DFT results

formula	symmetry	system	theory	remark	result	expt.
magnesium platinum antimonide (Mg₂Pt₅Sb)	Pbam, #55	neutral Mg vacancy, 32-atom cell	AM05	-	density of states within about 0.4 eV of the Fermi level 0.327 states/eV per atom	-
Hf-Ti-Mn compound HfTi₃Mn₂	P4/mmm, #123	(1 0 1) facet, 5.7 Å film	r2SCAN	doubtful	net magnetic moment 0.27 μB/atom	-
MoW5Fe2S8	P1	-	MACE-MPA-0 (machine-learned potential)	-	formation energy -0.37 eV/atom	-
Ti-Co-Ir compound Ti₂Co₃Ir	R3̄m, #166	-	MACE-MPA-0 (machine-learned potential)	-	shear modulus (Hill average) 77.61 GPa; Young's modulus (Hill average) 207.5 GPa; highest zone-centre vibration of the computed cell 369.4 cm⁻¹; Poisson's ratio (Hill average) 0.337; longitudinal speed of sound in a polycrystal 5.709 km/s; transverse speed of sound in a polycrystal 2.831 km/s	-
zirconium selenide (ZrSe₂)	Pca2₁, #29	(1 0 0) facet, 6.7 Å film	HSE06@PBE	-	computed smallest direct gap 1.885 eV	bulk ZrSe2 (P-3m1): smallest direct gap = 1.61 eV
16H polytype of CdI2	P63mc	sheet, 2 layers	r2SCAN+D3(BJ)	-	ionization energy 6.62 eV	-
Ge₃Ga₂Si₃₁	Cm, #8	close pair	HSE06	doubtful: it includes the strain energy of another functional's geometry	interaction energy of the pair (negative for attraction) -0.093 eV	-
titanium vanadium sulfide (TiV₃S₈)	Immm, #71	-	optB86b-vdW+SOC	doubtful: it includes the strain energy of another functional's geometry	energy of mixing from TiS2 and VS2 in the P42/mnm structure 10.28 meV/atom	-
Sr-Au-Ag-Al compound SrAu₂AgAl₂	P3̄m1, #164	(112̄0) facet, 8.8 Å film	r2SCAN+rVV10	doubtful: it includes the strain energy of another functional's geometry	surface energy 1.16 J/m2	-
Cs₂Fe₂I₅Br	Cm, #8	-	r2SCAN	-	computed band gap 0.75 eV	-
tantalum niobium carbide (TaNbC₂)	R3m, #160	(112̄0) facet, 9.3 Å film	HSE12s+SOC	-	computed band gap 0.00 eV	-
Ti-Ta-Sn compound TiTaSn₄	I4/mcm, #140	neutral Ta vacancy, 24-atom cell	PBEsol	-	density of states within about 0.4 eV of the Fermi level 0.676 states/eV per atom	-
Sc-Hf-Ir compound Sc₂Hf₂Ir₃	R3̄m, #166	Pd substituting for Ir (11-fold site), 1 in 21	LDA	doubtful: it includes the strain energy of another functional's geometry	substitution energy 0.81 eV	-
MgAl10O16	R3m	F substituting for O (site 1 of 8), 1 in 16	r2SCAN	-	lattice constant a 5.723 Å; lattice constant c 27.25 Å; mean distance from the doped site to its 4 nearest neighbours 2.068 Å; change in volume per atom 3.349 %	-
strontium manganese fluoride (SrMnF₅)	C2/c, #15	O substituting for F (site 1 of 3), 1 in 20	HSE06	not the ground state; doubtful: this method may have relaxed the cell to another structure than the given one	substitution energy 2.97 eV	-
niobium palladium germanide (NbPdGe)	P6̄2m, #189	neutral Pd on the Ge site (next to 6 Nb and 3 Pd), 27-atom cell, from the pure elements	PBEsol	-	formation energy 1.38 eV	-
Pb₇Se₃Te₄	Cm, #8	Bi substituting for Pb (site 2 of 7), 1 in 21	HSE06	doubtful: the cells may differ in a second way, such as a distortion that only some of them made, so their differences needn't come from the stated change	computed widest gap near the Fermi level 0.654 eV	-
Y-Sc-Pt-Ag compound YScPt₂Ag₂	Pm, #6	-	r2SCAN	-	volume 19.2 Å³/atom	-
vanadium selenide (VSe₂)	P6₃/mmc, #194	Sb substituting for Se (site 1 of 2), 12.5% Sb	rVV10	-	density of states within about 0.4 eV of the Fermi level 0.593 states/eV per atom; spin polarisation near the Fermi level -5.19 %; net spin moment of the cell 2.956 μB; largest spin moment on one atom 0.908 μB	-
barium gold germanide (Ba₂Au₅Ge₃)	P4̄m2, #115	neutral Au vacancy (site 2 of 4), 30-atom cell, from the pure elements	BEEF-vdW	doubtful: it includes the strain energy of another functional's geometry	formation energy 0.43 eV	-
Mg-Ir-Pd-In compound Mg₃Ir₂PdIn₃	P6̄2m, #189	(101̄0) facet, 13.3 Å film	HSE06	-	computed band gap 0.00 eV	-
VNi2Al	P4/mmm	Cu substituting for Ni, 1 in 16	HSE06	-	substitution energy 0.82 eV	-
potassium lithium tantalum oxide (KLi₃Ta₄O₁₂)	Im3̄, #204	S substituting for O, 1 in 24	PBEsol	-	substitution energy 4.33 eV	-
CeNi2P2	I4/mmm	-	r2SCAN	-	density of states within about 0.2 eV of the Fermi level 0.859 states/eV per atom	-